compound	space group	system	functional	remark	result	experimental value
ScInN2	Fd-3m, #227	-	LDA	doubtful: it includes the strain energy of another functional's geometry	formation energy per atom -1.13 eV/atom	-
VMo3S8	P-6m2, #187	-	LDA	doubtful	computed energy band gap 0.00 eV	-
zirconium(IV) carbide (ZrC)	Fm-3m, #225	at the lattice parameters of ZrN	SevenNet-0 (machine-learned potential)	-	bulk modulus K 326 GPa	unstrained ZrC (NaCl type (B1), Fm-3m): bulk modulus 214.2 GPa (298 K, porous sample, density 6.118 g/cm3)
GaAl2Sb3	Imm2, #44	-	PET-OMat-S (machine-learned potential)	-	Voigt–Reuss–Hill shear modulus 28.98 GPa; E_Hill 72.49 GPa	-
MnFePt6	P4/mmm, #123	-	optB86b-vdW	doubtful: it includes the strain energy of another functional's geometry	formation energy per atom -0.24 eV/atom	-
Ca6PAs3	R-3m, #166	-	PET-MAD-S 1.6 (machine-learned potential)	-	mean atomic volume 31.8 Å³/atom	-
Sb2Sr2ZnFe2O8	I4/mmm, #139	-	PBE+D3(BJ)	-	highest spin magnetic moment among all atomic sites 2.309 μB	-
GaScAl2O6	R3, #146	-1.5% isotropic strain within the (0001) plane	PBEsol	-	out-of-plane strain normal to (0001) 1.108 %	-
NiCuAl2	P4/mmm, #123	+2% isotropic strain within the (001) plane	PBE	-	cell length a 2.986 Å; c-axis length 5.763 Å; ρ 5.693 g/cm^3; ⟨d_NN⟩ 2.539 Å; shortest Ni–neighbor distance in the first coordination shell 2.522 Å; first-shell Ni bond distance (max.) 2.522 Å	-
MnZnP4	P21/c, #14	-	PBE	-	highest spin magnetic moment among all atomic sites 3.940 μB	-
dicesium hexachloroiridate (Cs2IrCl6)	Fm-3m, #225	-	PBEsol	-	cell length a 10.11 Å; ρ 4.309 g/cm^3; ⟨d_NN⟩ 2.600 Å	a = 10.212 Å
SnGe7Si4	Cm, #8	-	PET-MAD-S 1.6 (machine-learned potential)	-	formation energy per atom 0.05 eV/atom	-
tetragonal perovskite barium metatitanate	-	uniaxial [001] strain of -3%	PBEsol	-	electron band mass 0.61 m₀	BaTiO3 (P4mm): electron mass 6.5 m_e (n-type)
Ga2AlAs3	Imm2, #44	uniaxial [010] strain of +1.6%	GFN1-xTB (tight binding)	without LO-TO splitting	ω_max(Γ) 319 cm⁻¹	-
CuVSSe	Pmm2	-	TPSS	-	DOS within ~0.2 eV of E_F 0.271 states/eV per atom; average v_F 2.823 10⁵ m/s; spin polarisation in the vicinity of the Fermi level 99.93 %; highest spin magnetic moment among all atomic sites 1.900 μB	-
GeVCSn	P-4m2, #115	-	PBE	-	DOS within ~0.2 eV of E_F 0.587 states/eV per atom; spin polarisation in the vicinity of the Fermi level 26.56 %; highest spin magnetic moment among all atomic sites 0.916 μB	-